First-principles data

formula, symmetry, system, method, remark, result, observed
RuCo3Si4, R3, -1.5% uniaxial strain along [1-100], GGA-PBEsol, -, magnetization M 0.10 Bohr magnetons per atom, -
GeSb8Si5, Pm, +2% [100] uniaxial strain, GGA-PBEsol, -, maximum distance from Sb to its first-shell neighbors 2.728 angstrom; average lateral strain -0.542 %, -
AlGaO6Sc2, Cm, -, WC, -, calculated band gap 3.84 eV, -
In5PSb4, R3m, -, GGA-PBE, -, ΔEf -0.11 eV per atom, -
zinc blende GeSi, -, +2.4% equibiaxial strain in (110), GGA-PBE, without LO-TO splitting, highest phonon wavenumber at q = 0 (without LO–TO splitting) 391 cm^-1, "Si0.5Ge0.5 (diamond-type random alloy, Fd-3m): highest zone-centre phonon = 490 cm⁻¹ (film, 300 K, Raman scattering)"
O5Ta2, Pmmn, -, GGA-PBEsol, -, bulk modulus K 216 GPa, -
As4GaIn3, R3m, -0.8% equibiaxial strain in (0001), r²SCAN, without LO-TO splitting, highest phonon wavenumber at q = 0 (without LO–TO splitting) 255 cm^-1, -
fluorite-type Al2Cu, -, -, DFT-LDA, doubtful: it includes the strain energy of another functional's geometry, ΔEf -0.21 eV per atom, "Al2Cu (θ, I4/mcm): formation enthalpy = -40.2 kJ/mol"
BaCaHfO6Zr, Pm, +2% [100] uniaxial strain, r²SCAN, -, strain energy 2.918 meV/atom; applied uniaxial stress (σ > 0 for tension) 3.520 GPa, -
HfO4Zr, P-4m2, lattice parameters set to ZrTiO4 values, GW (G0W0@PBEsol), -, calculated band gap 6.02 eV, -
CO8Si2Sn, C2, -2.25% equibiaxial strain in (001), PBEsol0, -, calculated minimum vertical band gap 5.414 eV, -
Co6HfSi6Zr2, C2/m, -, PET-OMat-S (machine-learned potential), -, V/N 13.5 Å³ per atom, -